Computed values

At the DFT-PBEsol level, ZnMg$_2$O$_3$ in #164 (-3% axial strain in the [0001] direction) shows a unit cell dimension a of 3.017 angstrom, a lattice parameter c of 7.089 angstrom, a volumetric mass density of 4.813 g/cm³, a mean nearest-neighbour (NN) spacing of 2.096 angstrom, a shortest O–neighbor distance in the first coordination shell of 2.087 angstrom and a largest O–ligand distance in the first coordination shell of 2.125 angstrom.
According to rigid-ion Morse (force field), cuprite cuprous oxide (-0.75% axial strain in the [001] direction) has a lowest optical-branch frequency at the BZ center (negative for an imaginary mode) of -35.13 cm^-1.
At the DFT-PBEsol level, InScZnO4 in R3m (+2% biaxial strain in the (0001) plane) shows a calculated band gap of 1.9 eV.
At the HSE06@PBE level, a freestanding sheet of MgP$_2$SnS$_6$ (+1.6% equibiaxial in-plane strain) shows a calculated band gap of 2.7 eV.
At the SevenNet-l3i5 (machine-learned potential) level, SnHfO$_4$ in #115 shows a formation energy from the elements of -2.5 eV/atom.
According to DFT-PBEsol, NbHfGa6 in C2/m has a density of states within about 0.2 eV of the Fermi energy of 0.222 states/eV per atom.
At the DFT-PBE level, a freestanding sheet of ZrSSe shows an EA of 5.2 eV.
At the DFT (LDA) level, ZrSrC$_2$I$_2$ in #8 (under biaxial strain of +2.4% in the (001) plane) shows a density of states within about 0.2 eV of the Fermi energy of 0.334 states/eV per atom, a strain energy per atom of 7.267 meV per atom and a mean biaxial stress (tension positive) of 2.130 GPa.
At the DFT-PBE level, CsCl-type ruthenium aluminide (-4.5% axial strain in the [001] direction) (remark: without LO-TO splitting) shows a highest-frequency Γ mode without LO–TO splitting of 321 cm^-1.
According to rev-vdW-DF2, Sc$_2$Ge$_2$Te$_5$ in #164 (under biaxial strain of +2% in the (0001) plane) (remark: doubtful) has a m$_e$* of 0.87 m_e.
According to DFT-PBE, a sheet of C (-1.2% biaxial strain in its plane) has a strain energy per atom of 10.09 meV per atom and an avg. in-plane σ$_{2D}$ (tension > 0) of -5.233 N/m.
At the DFT-PBE level, Ge$_2$SiN$_4$ in #9 (under +3.6% shear between [100] and [010]) (remark: doubtful) shows a hole conductivity effective mass (directional harmonic mean) of 1.399 m_e.
At the HSE06@PBE level, SnGe$_2$S$_2$O$_4$ in #1 shows a calculated direct band gap of 2.966 eV.
According to DFT-PBE, Al$_2$Ga$_3$Sb$_4$As in #160 has a volumetric mass density of 4.754 g/cm³, a mean nearest-neighbour (NN) spacing of 2.627 angstrom, a unit cell dimension a of 4.339 angstrom, a lattice parameter c of 53.03 angstrom and a ⟨d⟩ from the Sb site to its 4 NNs of 2.675 angstrom.
According to PET-OMat-S (machine-learned potential), PdCo in #187 has a formation energy from the elements of 0.1 eV/atom.
At the DFT-PBE level, YLaAl2O6 in P-3m1 shows a volumetric mass density of 4.876 g/cm³, a mean nearest-neighbour (NN) spacing of 1.959 angstrom, a unit cell dimension a of 3.608 angstrom, a lattice parameter c of 11.41 angstrom and a ⟨d⟩ from the La site to its 6 NNs of 2.378 angstrom.
At the DFT-PBE level, AlIn$_7$N$_3$Sb$_5$ in #156 (remark: doubtful: it includes the strain energy of another functional's geometry) shows a formation energy from the elements of 0.2 eV/atom.
According to GLLB-SC, BaSrTi2O6 in Fm-3m (+1.5% biaxial strain in the (001) plane, other dimensions held) (remark: doubtful) has a hole conductivity effective mass (directional harmonic mean) of 1.269 m_e.
At the rev-vdW-DF2 level, HfSnS4 in P-3m1 shows a calculated band gap of 0.8 eV.
At the DFT-r2SCAN level, NbLaBa$_2$O$_6$ in #12 (under biaxial strain of +1.5% in the (010) plane) (remark: doubtful) shows a hole conductivity effective mass (directional harmonic mean) of 2.291 m_e.
At the DFT-PBE level, a freestanding sheet of GeAsSe shows a calculated direct band gap of 1.771 eV.
At the DFT-PBEsol level, ReMgS$_4$ in #10 shows a formation energy from the elements of -0.5 eV/atom.
When SrSnO3 (Pnma) is measured, the band gap is 4.1 eV. According to DFT-HSE06, cubic perovskite strontium stannate has a calculated band gap of 3.1 eV.
According to DFT-PBE, HfZr3O8 in C222 (+0.75% biaxial strain in the (001) plane) (remark: doubtful) has a hole conductivity effective mass (directional harmonic mean) of 1.238 m_e.